Within AM05, tetragonal BaTe3 (P-42_1m, No. 113) is found to have an atomic volume of 33.4 Å³ per atom.
In experiments on BeO (P63mc) at ambient pressure, the volume is 6.90 Å³/atom (diffraction). Within PBEsol, zinc blende BeO (under 4 GPa) is found to have an atomic volume of 6.7 Å³ per atom.
Within PET-OMat-S (machine-learned potential), SnSiGe2 (Pmm2) (at 3 GPa) is found to have an atomic volume of 24.6 Å³ per atom.
trigonal SnZrS2Te2 (P3m1, No. 156) (-0.75% [11-20] uniaxial strain) was studied in r²SCAN+D3(BJ), where its atomic volume equals 27.3 Å³ per atom.
When CoSbS (Pmn21) is measured, the volume is 17.15 Å³/atom (diffraction). Within HSE06, costibite CoSbS (Pmn21) is found to have an atomic volume of 16.8 Å³ per atom.
Within r²SCAN-L, MgScCu2Ag2 (Imm2) is found to have an atomic volume of 16.9 Å³ per atom.
Within r2SCAN, LiAgPb2I6 (R3) is found to have an atomic volume of 38.2 Å³ per atom.
monoclinic Mo6Ta4TiZr (C2/m, No. 12) was studied in r²SCAN+SOC, where its atomic volume equals 16.8 Å³ per atom.
orthorhombic ZnAg2SiS2Se2 (Fmm2, No. 42) was studied in HSE06, where its atomic volume equals 22.7 Å³ per atom.
C15b Laves phase Cu4SnMg was studied in MS-B86bl, where its atomic volume equals 14.3 Å³ per atom.
tetragonal Sr2HFCl2 (P-4m2, No. 115) was studied in HSE12, where its atomic volume equals 19.7 Å³ per atom.
Within HSEsol, Zn3Cd2In2S8 (F222) (-2.4% biaxial strain in the (001) plane) is found to have an atomic volume of 22.1 Å³ per atom.